Computed values

compound, symmetry, case, theory, remark, result, experiment
Os3Ga, P63/mmc, -, PBE, "doubtful: the average over energy may be far from the value at the Fermi level itself, and can even change the other way", density of states within about 0.2 eV of the Fermi energy 1.192 states/eV per atom, -
cubic perovskite KNbO3, -, "biaxial ε∥ = -2%, (001) plane", PBE, -, energy difference ΔE with respect to the unstrained lattice 14.92 meV atom⁻¹; mean in-plane stress σ∥ (positive = tensile) -9.651 GPa, -
K3TaNb2O9, P4mm, uniaxially strained by +2% along [110], PBEsol, -, strain averaged over the two transverse directions -0.620 %, -
PbMg3Se2Te2, R3m, -, r2SCAN, -, CBM effective mass 0.26 m0, -
ordered Mg0.25Zn0.75O, Pm-3m, -, PBE, -, formation energy per atom -1.78 eV per atom, -
NaCl-type RbBr, -, -3% axial strain along [001] at fixed cross-section, PBEsol, doubtful: the result may have an error that comes from the set-up or the analysis, orientationally averaged effective hole mass (harmonic average) 1.287 m0, -
B2 HfRu, -, -, PW91, -, formation energy per atom -0.80 eV per atom, formation enthalpy -183.6 kJ/mol (calorimetry)
BaCaZrTiO6, F-43m, -, HSE06, -, theoretical band gap 3.91 eV, -
Rb4Au7Sn2, R-3m, uniaxially strained by +0.75% along [0001], r2SCAN, -, lattice parameter a 6.839 Å; lattice constant c 29.41 Å; mass density 8.188 g/cm³; average nearest-neighbor distance 2.944 Å; shortest Rb–X distance (X in the first shell) 3.629 Å; maximum first-shell Rb–neighbour separation r_max 4.460 Å, "unstrained Rb4Au7Sn2 (R-3m): a = 6.801, c = 29.09 Å (diffraction)"
H3TeCCl3, P21/c, uniaxially strained by +2% along [010], rev-vdW-DF2, -, energy difference ΔE with respect to the unstrained lattice 0.086 meV atom⁻¹; uniaxial stress σ (positive in tension) 0.172 GPa, -
Sn4P3, R-3m, uniaxially strained by -0.75% along [11-20], PBE, -, strain averaged over the two transverse directions 0.226 %, -
B2 CsCl, -, "biaxial ε∥ = +0.5%, (001) plane", PET-OMat-S (machine-learned potential), without LO-TO splitting, top zone-centre optical mode 72 1/cm, "CsCl (Pm-3m): highest zone-centre phonon 101 cm⁻¹ (film, far-infrared transmission)"